{"formula": "Rh5Pt3", "sg": "P4/mmm, No. 123", "xc": "r²SCAN", "absorption of a small sphere in water (400 to 700 nm) [μm²/μm³]": 7.2, "absorption of a small sphere in water (700 to 1350 nm) [μm²/μm³]": 1.5}
{"formula": "C6H22BiCl6N3O", "sg": "P-1", "measured": "volume 11.29 Å³/atom (296 K, diffraction)", "xc": "r²SCAN+rVV10", "volume [Å³ per atom]": 11}